r2SCAN+rVV10 gives magnesium tetraphosphide in No. 15 an average volume per atom of 19.4 A^3/atom. As measured, MgP4 (P21/c) has a volume of 19.46 Å³/atom (diffraction). r²SCAN gives In2IrZn in No. 194 an average volume per atom of 18.4 A^3/atom. r2SCAN+rVV10 gives LaRuSi in No. 129 an average volume per atom of 21.2 A^3/atom. When LaRuSi (P4/nmm) is measured, the volume is 20.92 Å³/atom (diffraction). r2SCAN+rVV10 gives PtTe in No. 164 an average volume per atom of 25.8 A^3/atom. Measurements on PtTe (P63/mmc) find a volume of 19.93 Å³/atom (diffraction).